First-principles data

Q: What does r2SCAN+rVV10 give for C20H8Br2Mn2O8S2 (P-1)?
A: The density is 2.162 g/cm³, the mean distance to the nearest neighbour is 1.241 Å, the lattice constant a is 8.189 Å, the lattice constant b is 8.751 Å, the lattice constant c is 9.294 Å and the mean distance from the Br site to its first shell of neighbours is 1.903 Å.

Q: What does GFN1-xTB (tight binding) give for MgPb3Se2Te2 (R3m)?
A: The shear modulus (Hill average) is 27.97 GPa, the Young's modulus (Hill average) is 74.50 GPa, the elastic constant C11 is 103.6 GPa, the elastic constant C12 is 55.42 GPa, the elastic constant C13 is 61.59 GPa and the elastic constant C33 is 99.93 GPa.

Q: What does r2SCAN+D3(BJ) give for Ga5Al3TeSe7 (P3m1) (at a pressure of 3 GPa)?
A: The mean electron effective mass is 0.44 electron masses.

Task: estimate the SCAN0 result for TlPbGeO3F (P-6m2) (at a pressure of 5 GPa).
Answer: calculated band gap 3.84 eV

Task: estimate the GGA-PBEsol result for Cd2HgSSe2 (Cmc21) (remark: doubtful: the gap is so narrow that the bands may be inverted).
Answer: mean electron effective mass 0.03 electron masses

Q: What does HSE give for Mg2Zn3S5 (Imm2) (uniaxial strain ε = -0.5% along [010])?
A: The calculated band gap is 3.69 eV.

Task: estimate the PBEsol+SOC result for VMnFeMg (F-43m) (remark: doubtful).
Answer: density of states within about 0.2 eV of the Fermi level 0.897 states/eV per atom, largest spin moment on one atom 1.898 μB and largest orbital moment on one atom, in size 0.047 μB

Measurements on Ba3V2O8 (R-3m) find a volume of 15.88 Å³/atom (diffraction).
Task: estimate the PET-OMAD-S (machine-learned potential) result for barium orthovanadate (Ba3V2O8) (R-3m).
Answer: volume 15.6 Å³ per atom

Task: estimate the r2SCAN+D3(BJ) result for Pt4S3Se3Te2 (Cm) (sheared by +3.6% between the [100] and [010] axes).
Answer: density of states within about 0.4 eV of the Fermi level 0.285 states/eV per atom, energy relative to the unstrained cell 3.805 meV/atom and shear stress 1.572 GPa

Task: estimate the r²SCAN result for Ru2Ni3PtAl6 (P4/mmm).
Answer: density 7.974 g/cm³, mean distance to the nearest neighbour 2.527 Å, lattice constant a 3.005 Å, lattice constant c 16.95 Å and mean distance from the Ni site to its 8 nearest neighbours 2.535 Å

Task: estimate the r²SCAN result for FeRhPd2 (P4/mmm) (parallel spins).
Answer: calculated band gap 0.00 eV

Q: What does rev-vdW-DF2 give for HfZrFe4 (P-3m1)?
A: The density of states within about 0.4 eV of the Fermi level is 0.954 states/eV per atom, the spin polarisation near the Fermi level is -11.93 % and the largest spin moment on one atom is 1.850 μB.

Q: What does HSE give for WCo3 (P-6m2) (remark: doubtful: it relaxed to a cell whose proportions differ from the given one's by over 8%)?
A: The density of states within about 0.2 eV of the Fermi level is 0.454 states/eV per atom, the spin polarisation near the Fermi level is -12.43 % and the largest spin moment on one atom is 2.264 μB.

Q: What does r²SCAN give for PbGeSi (P-3m1) ((0001) biaxial strain, ε = +2.4%)?
A: The strain normal to the (0001) plane is -3.495 %.

Task: estimate the DFT-LDA result for BaCu3O4 (Cmmm) (uniaxial strain ε = +1.5% along [001]) (remark: doubtful).
Answer: largest spin moment on one atom 0.000 μB

Task: estimate the HSE12+SOC result for Au2Cu3NiSn2 (Amm2).
Answer: calculated band gap 0.00 eV